DFT results

[WC] InGa₃N₃As [P3m1, No. 156]: mean density of states in a window of roughly ±0.2 eV centred on EF = 0.120 states/eV per atom
[r2SCAN meta-GGA] Ti₃NbN₄ [Pm3̄m, No. 221]: mean density of states in a window of roughly ±0.2 eV centred on EF = 0.423 states/eV per atom
[DFT (PBEsol)] Li [Im3̄m, No. 229]: mean density of states in a window of roughly ±0.2 eV centred on EF = 0.481 states/eV per atom, average Fermi velocity = 8.371 10⁵ m/s, Hill-averaged shear modulus GH = 4.33 GPa, isotropic Young's modulus in the Voigt–Reuss–Hill (VRH) scheme = 11.74 GPa, elastic constant C11 = 14.57 GPa, elastic constant C12 = 13.05 GPa; vs measured: shear modulus 4.22 GPa, Young's modulus 11.5 GPa (bcc), C11 13.5 GPa (bcc, 298 K), C12 11 GPa (A2, single crystal, 298 K, adiabatic)
[DFT (PBEsol)] NiAs-type MoN [P6₃/mmc, No. 194], ε_[0001] = -1.2%, uniaxial: mean density of states in a window of roughly ±0.2 eV centred on EF = 0.445 states/eV per atom, average Fermi velocity = 7.145 10⁵ m/s, strain energy Es = 3.077 meV atom⁻¹, uniaxial stress (tension positive) = -8.339 GPa
[AM05] HfAg [P4/nmm]: mean density of states in a window of roughly ±0.2 eV centred on EF = 0.535 states/eV per atom, average Fermi velocity = 4.615 10⁵ m/s
[DFT (PBEsol)] Sb3InO4Se2 [Amm2], at 8 GPa: mean density of states in a window of roughly ±0.2 eV centred on EF = 0.077 states/eV per atom
[DFT (PBE)] Sc₂RuBiO₆ [R3, No. 146], +1.5% isotropic strain within the (0001) plane: mean density of states in a window of roughly ±0.2 eV centred on EF = 0.499 states/eV per atom, spin polarisation of the electronic states near the Fermi level = -98.97 %, maximum local spin moment = 0.603 μB, strain energy Es = 3.835 meV atom⁻¹, ⟨σ∥⟩ (tension positive) = 3.267 GPa
[DFT (PBEsol)] CaCu5-type ThCo₅: mean density of states in a window of roughly ±0.2 eV centred on EF = 1.503 states/eV per atom, spin polarisation of the electronic states near the Fermi level = -69.12 %, maximum local spin moment = 1.387 μB; vs measured: ordered moment 1.16 μB (for Co, magnetization)
[DFT (PBEsol)] alpha-SnO, -3.6% isotropic strain within the (001) plane: mean density of states in a window of roughly ±0.2 eV centred on EF = 0.081 states/eV per atom
[DFT-LDA] Au₄NCl [I4̄m2, No. 119], external pressure of 4 GPa: mean density of states in a window of roughly ±0.2 eV centred on EF = 0.197 states/eV per atom
[AM05] BeCo₃O₄ [I4̄2m, No. 121] (remark: not the ground state): mean density of states in a window of roughly ±0.2 eV centred on EF = 0.983 states/eV per atom, spin polarisation of the electronic states near the Fermi level = -56.93 %, maximum local spin moment = 2.322 μB
[DFT (PBE)] Ni₄As₃Bi [Pmm2, No. 25], ε_[100] = -1%, uniaxial: mean density of states in a window of roughly ±0.2 eV centred on EF = 0.621 states/eV per atom, strain energy Es = 0.414 meV atom⁻¹, uniaxial stress (tension positive) = -0.854 GPa